compound	symmetry	system	functional	remark	result	measured
MgZnSSe	P3m1	-	PET-MAD-S 1.6 (machine-learned potential)	-	E_f -1.20 eV/atom	-
monoclinic ordered PtS0.5SeTe0.5	Pm	neutral missing Pt atom (next to 2 S, 3 Se and 1 Te), 24 atoms per supercell	PBE+D3(BJ)	-	mean radial displacement of the defect's first coordination shell (positive outward) 0.096 Å; greatest distance moved by any host atom 0.340 Å	-
monoclinic BaPd2As2	P2/m	-	rSCAN	-	N(E) within ~0.4 eV of EF 0.376 states/eV per atom	-
L12 LaSn3	-	-	GGA-PBE	-	E_f -0.58 eV/atom	formation enthalpy -60.25 kcal/mol (AuCu3 type, 298 K, DTA)
cubic ordered Si0.375Ge0.625	P-43m	-	GGA-PBE	-	atomic volume 22.6 Å³ per atom	-
trigonal LaYO3(11-20) surface	P3m1	film 7.6 angstroms in thickness	PW91	-	ionization potential 4.02 eV	-
SnPtS4	C2/m	sheet, 1 layer	HSE06@PBE	-	calculated bandgap energy 2.06 eV	-
tetragonal ZrO2(1 0 0) surface	P42/nmc	film 10.8 angstroms in thickness	r²SCAN	-	electron affinity χ 2.07 eV	ZrO2 (phase not stated): electron affinity 2.4 eV
orthorhombic WGeSi	Amm2	-	SevenNet-0 (machine-learned potential)	-	B0 173 GPa	-
hexagonal TiSiC2(11-20) surface	P63mc	film 4.9 angstroms in thickness	GGA-PBE	-	surface energy 2.08 J m⁻²	-
rhombohedral AgLi5AlSn	R3m	neutral missing Li atom (next to 3 Ag, 3 Al, 7 Li and 1 Sn), 32 atoms per supercell	GGA-PBEsol	-	N(E) within ~0.4 eV of EF 0.340 states/eV per atom	-
monoclinic Ta2Nb3WC6(1 0 0) surface	C2/m	film 4.7 angstroms in thickness	GGA-PBEsol	-	mean nearest-neighbor separation 2.150 Å; slab thickness between the outermost nuclei 3.186 Å; shortest interatomic distance d_min 2.095 Å	-
WMo2ReS8	-	Mo-site Nb (site 2 of 2) in a sheet, with 25% niobium	GGA-PBE	-	N(E) within ~0.4 eV of EF 0.126 states/eV per atom	-
monoclinic HfGe2SiO8	P2	neutral missing O atom (next to 1 Ge, 1 Hf and 1 Si), 24 atoms per supercell	GGA-PBE	-	mean radial displacement of the defect's first coordination shell (positive outward) -0.076 Å; greatest distance moved by any host atom 0.213 Å	-
ZrSn3S8	C2/m	neutral H interstitial, 24-atom cell, from the pure elements	LDA	-	E_f -0.29 eV	-
orthorhombic HfSn3O8	Cmmm	neutral Hf-on-Sn antisite defect (site 2 of 2), 24 atoms per supercell	GGA-PBE	-	mean radial displacement of the defect's first coordination shell (positive outward) -0.002 Å; greatest distance moved by any host atom 0.012 Å	-
Al7P4As3	R3m	neutral As vacancy (site 2 of 3), 42-atom cell, from the pure elements	PET-OMat-S (machine-learned potential)	-	E_f 3.49 eV	-
LaNbO4	I41/a	(001) surface, 5.7 Å film	GGA-PBEsol	-	electron affinity χ 2.60 eV	-
monoclinic InGaO3	C2/m	(001) surface, 17.7 Å film	GGA-PBE	-	electron affinity χ 5.93 eV	-
orthorhombic TiNiSi2(1 0 0) surface	Pmmn	film 5.8 angstroms in thickness	PET-OMat-S (machine-learned potential)	-	surface energy 1.32 J m⁻²	-
orthorhombic CoPt2Ni	Pmmm	-	GGA-PBEsol	-	atomic volume 12.9 Å³ per atom	-
orthorhombic MoRuAl4(1 0 0) surface	Cmmm	film 6.8 angstroms in thickness	r²SCAN+rVV10	-	N(E) within ~0.2 eV of EF 0.707 states/eV per atom	-
tetragonal LaFeSi(1 0 0) surface	P4/nmm	film 4.0 angstroms in thickness	r²SCAN	doubtful	surface energy 1.41 J m⁻²	-
trigonal HfTa2C3	P-3m1	neutral missing C atom (next to 6 Ta), 24 atoms per supercell	AM05	-	N(E) within ~0.4 eV of EF 0.288 states/eV per atom	-
ordered TaSnSe3.5S0.5	-	nanosheet	GGA-PBE	doubtful	work function 5.18 eV	-
monoclinic Pt2NiPd2	Cm	-	EAM (force field)	-	B0 253 GPa	-
rhombohedral ordered HgS0.6Te0.4	R3m	-	PET-OMat-S (machine-learned potential)	-	atomic volume 30.9 Å³ per atom	-
rhombohedral ordered AlP0.2As0.8(11-20) surface	R3m	film 8.0 angstroms in thickness	PBE+D3	-	ionization potential 5.53 eV	-
cubic Ge3N4	I-43d	Ge-site Sn, sublattice concentration 1/12	HSEsol	-	calculated largest energy gap near the Fermi level 2.635 eV; calculated occupied-unoccupied gap 2.635 eV	-
rock-salt SnSe	Fm-3m	neutral Se vacancy, 32-atom cell, Sn-rich	vdW-DF-cx	doubtful: it includes the strain energy of another functional's geometry	E_f 1.72 eV	-
cubic NaIn	Pm-3m	-	PET-OMAD-S (machine-learned potential)	-	atomic volume 25.5 Å³ per atom	NaIn (Fd-3m): volume 24.63 Å³/atom (diffraction)
NaSbTe2	R-3m	(11-20) surface, 10.9 Å film	PBE+D3(BJ)	doubtful: it includes the strain energy of another functional's geometry	surface energy 0.56 J m⁻²	-